Calculated properties

When CsNaPdH2 (space group I4mm) is calculated with LDA (remark: doubtful: the gap is so narrow that the bands may be inverted), the harmonic average of the effective mass of holes over crystal directions is 0.564 m₀.
When BaSrSn2N4 (space group I-4) (+1% uniaxial strain along [110]) is calculated with PET-MAD-S 1.6 (machine-learned potential), the energy relative to the unstrained structure is 0.077 meV/atom and the longitudinal stress in uniaxial tension (+) or compression (−) is 0.205 GPa.
When 3R-CuInO<sub>2</sub> (-1.5% strain applied along the [11-20] axis) is calculated with AM05, the atomic volume is 13.6 Å^3/atom. In experiments on unstrained CuInO2 (R-3m), the volume is 13.60 Å³/atom (diffraction).
We ran r2SCAN on cubic RbSrMg<sub>4</sub> (space group F-43m, no. 216) and found that its theoretical band gap is 0.00 eV.
When tetragonal CsNa<sub>2</sub>SbS<sub>4</sub> (space group I-42m, no. 121) is calculated with r2SCAN, the largest normal-mode wavenumber at the simulation cell's Brillouin-zone center is 374.7 cm^-1.
We ran HSE06+D3(BJ) on monoclinic Ca<sub>2</sub>PbBr<sub>6</sub> (space group C2/m, no. 12) (+2.4% (001) biaxial strain) and found that its theoretical direct band gap is 4.249 eV, its energy relative to the unstrained structure is 3.797 meV/atom and its mean in-plane stress σ<sub>∥</sub> (positive = tensile) is 0.758 GPa.
When monoclinic Ca<sub>2</sub>Nb<sub>2</sub>O<sub>7</sub> (space group C2/m, no. 12) is calculated with GW (G₀W₀@HSE06), the theoretical band gap is 6.85 eV. In experiments on Ca2Nb2O7 (phase not stated), the band gap is 4.3 eV (powder).
We ran PBEsol on monoclinic GaAl<sub>3</sub>N<sub>3</sub>P (space group Cm, no. 8) (+3% (010) biaxial strain) and found that its DOS near E<sub>F</sub> (about ±0.2 eV) is 0.085 states/eV per atom, its energy relative to the unstrained structure is 17.68 meV/atom and its mean in-plane stress σ<sub>∥</sub> (positive = tensile) is 6.962 GPa.